First-principles data

* vanadium carbide in Fm-3m, with the lattice vectors of TaC: SCAN net magnetic moment μ 0.22 Bohr magnetons per atom
* YBi2O4Cl in P4/mmm, +0.75% uniaxial strain along [001]: DFT (PBE) average volume per atom 17.3 Å³/atom; vs experiment: unstrained YBi2O4Cl (P4/mmm): volume = 16.46 Å³/atom (diffraction)
* WSSe in P3m1: GFN1-xTB (tight binding) average volume per atom 17.8 Å³/atom
* cubic SRO in Pm-3m: r2SCAN meta-GGA DOS near E_F (about ±0.2 eV) 0.226 states/eV per atom, spin polarization near the Fermi level -66.77 %, highest spin magnetic moment among all atomic sites 1.141 μB; vs experiment: SrRuO3 (perovskite, Pnma): ordered moment = 1.4 μB (for Ru, neutron diffraction)
* ordered Hf0.75Ti0.25O2 in P-4m2: r2SCAN meta-GGA calculated minimum vertical band gap 2.677 eV
* ordered Ga0.75Al0.25N in Pm: DFT (PBEsol) calculated minimum vertical band gap 2.392 eV; vs experiment: Ga0.75Al0.25N (alloy, P63mc): band gap = 3.95 eV (film, 106 nm, 300 K, spectroscopic ellipsometry)
* Cu3V3C in Fd-3m: DFT (PBE) highest spin magnetic moment among all atomic sites 0.000 μB
* W2TaMo in P4/mmm: DFT (PBEsol) formation enthalpy -0.08 eV per atom
* ordered Ta0.2Nb0.8N in R-3m, under 3 GPa pressure: PET-OMAD-S (machine-learned potential) average volume per atom 10.4 Å³/atom
* GaIn2Lu in P4/mmm: PET-MAD-S 1.6 (machine-learned potential) elastic stiffness constant C44 35.81 GPa, Poisson's ratio (Hill) 0.271, aggregate compressional wave velocity V_P 3.457 km/s, transverse sound velocity v_t of the polycrystalline aggregate 1.939 km/s, θ_D from elastic constants 230.2 K
* Ge2BiSbTeSe4 in Cm, (100)-plane biaxial strain: -2.4%: DFT (PBE) a 13.42 Å, lattice parameter b 5.713 Å, unit-cell parameter c 9.173 Å, density 5.934 g/cm^3, average nearest-neighbor distance 2.668 Å, shortest bond length from Ge to its first coordination sphere 2.552 Å
* ZnLa2P2Te in P-6m2: PET-MAD-S 1.6 (machine-learned potential) (remark: without LO-TO splitting) highest optical phonon frequency at Γ 419 cm^-1